First-principles data

PET-OMat-S (machine-learned potential) run on NiZn3 (space group Pm-3m) finished: compression modulus = 111 GPa
PBE+D3(BJ) run on AlB3Sb4 (space group P-6m2) finished: calculated Eg = 0.00 eV
PBEsol run on magnesium zinc aluminum oxide (MgZnAl4O8) (space group F-43m) (remark: without LO-TO splitting) finished: maximum zone-center phonon frequency (no LO-TO splitting) = 750 cm-1
HSE06@PBE run on Al4PAs2Sb (space group Pm), ε_biax = -2.25% in the (010) plane finished: calculated Eg = 1.43 eV
MACE-MPA-0 (machine-learned potential) run on TaVN2 (space group Pmm2) finished: compression modulus = 314 GPa
r2SCAN run on NaS (space group P63/mmc) finished: E_f = -0.35 eV/atom [lab value: Na2S2 (P-62m): formation enthalpy = -94.9 kcal/mol (298 K)]
PBEsol run on Nb3AsP2 (space group C2), ε_biax = +2.4% in the (100) plane finished: E_strain = 19.95 meV atom⁻¹, mean in-plane stress (negative in compression) = 7.930 GPa
MACE-MPA-0 (machine-learned potential) run on V5Mn5Si6 (space group P31m) (remark: not the ground state; without LO-TO splitting) finished: maximum zone-center phonon frequency (no LO-TO splitting) = 407 cm-1
LDA (VWN) run on Se (space group C2/m) (remark: doubtful) finished: mean density of states in a window of roughly ±0.2 eV centred on EF = 0.185 states/eV per atom
RPBE run on hafnium zirconium tungsten carbide (HfZrWC) (space group P-6m2) finished: V/N = 16.8 Å3/atom
PBE run on beryllium cadmium mercury selenide (BeCd2HgSe4) (space group Pm) finished: Se-site bond distance averaged over the first neighbor shell = 2.528 Å
PBE+U run on lithium cadmium vanadium oxide (Li3Cd2VO6) (space group C2/m) finished: maximum site-projected spin moment = 0.000 μB
PBEsol run on intermetallic Ru5Ir (space group P-6m2), uniaxial strain ε = +1.6% along [1-100] finished: lattice parameter a = 2.726 Å, c lattice constant = 12.74 Å, volumetric mass density = 14.26 g/cm^3, nearest-neighbor distance averaged over all atoms = 2.623 Å, shortest Ru–neighbor distance in the first coordination shell = 2.609 Å, longest center-to-vertex distance in the Ru coordination polyhedron = 2.726 Å
r2SCAN run on rock-salt ZrN (space group Fm-3m) finished: V/N = 12.1 Å3/atom [lab value: volume = 11.99 Å³/atom (diffraction)]
r²SCAN+D3(BJ) run on AlB3N4 (space group Imm2) finished: V/N = 10.3 Å3/atom
GFN1-xTB (tight binding) run on Ga2InPAs2 (space group I-4m2) (remark: without LO-TO splitting) finished: maximum zone-center phonon frequency (no LO-TO splitting) = 320 cm-1
PBE+D3 run on tin zinc oxide (SnZnO2) (space group P4mm) finished: V/N = 17.0 Å3/atom
PBE run on erbium vanadium copper phosphide (Er2V3Cu9P7) (space group Pm) finished: V/N = 13.7 Å3/atom
GFN1-xTB (tight binding) run on indium aluminum nitride (In5AlN6) (space group P3m1), ε_biax = +0.75% in the (0001) plane finished: V/N = 16.7 Å3/atom
GLLB-SC run on tin magnesium oxide (SnMgO2), two-dimensional crystal, biaxial strain ε∥ = -1% finished: electron effective mass = 0.70 m_0
PET-OMat-S (machine-learned potential) run on zirconium titanium oxide (ZrTiO4) (space group I-4m2), ε_biax = +1.5% in the (001) plane finished: V/N = 13.3 Å3/atom
RPBE run on SrCuOS (space group Pm), uniaxial [100] strain of -3%, laterally clamped finished: calculated Eg = 0.00 eV
MACE-MPA-0 (machine-learned potential) run on SnSiN2O (space group Cc) finished: lowest q = 0 optical phonon frequency ν_opt (minus sign if imaginary) = 99.44 cm-1
PBE run on Cd2STe (space group P-4m2) finished: lowest q = 0 optical phonon frequency ν_opt (minus sign if imaginary) = 42.20 cm-1
PBE+D3(BJ) run on CuGaSeTe (space group P-6m2) finished: volumetric mass density = 5.755 g/cm^3, nearest-neighbor distance averaged over all atoms = 2.468 Å, lattice parameter a = 4.056 Å, c lattice constant = 13.76 Å, ⟨d⟩ from the Cu site to its 4 NNs = 2.450 Å
PBE+D3(BJ) run on P-AuBr, uniaxial [100] strain of -2.25%, laterally clamped finished: calculated lowest direct bandgap = 1.427 eV
PBE run on iron arsenide (Fe4As) (space group P-43m) finished: volumetric mass density = 6.433 g/cm^3, nearest-neighbor distance averaged over all atoms = 2.242 Å, lattice parameter a = 4.254 Å, ⟨d⟩ from the As site to its 4 NNs = 2.242 Å
MACE-MPA-0 (machine-learned potential) run on barium lanthanum niobium oxide (Ba2LaNbO6) (space group Fm-3m), with the lattice vectors of Ba2LuNbO6 finished: longitudinal sound speed in the polycrystalline material = 6.610 km s⁻¹, shear sound speed (polycrystalline) = 3.150 km s⁻¹, Debye temperature from elastic constants = 426.8 K
GLLB-SC run on vacancy-ordered double perovskite Cs2SnCl6 (remark: doubtful) finished: hole effective mass mh* harmonically averaged over directions = 2.757 m_0
LDA run on B2AsSb (space group P-4m2), ε_biax = -1% in the (001) plane finished: calculated Eg = 0.65 eV
PBEsol run on magnesium titanium zirconium oxide (Mg2TiZrO6) (space group P4/mcc) finished: E_f = -2.78 eV/atom
LDA run on wurtzite ZnSe (space group P63mc) finished: calculated lowest direct bandgap = 0.916 eV [lab value: band gap = 2.83 eV (wurtzite, 300 K)]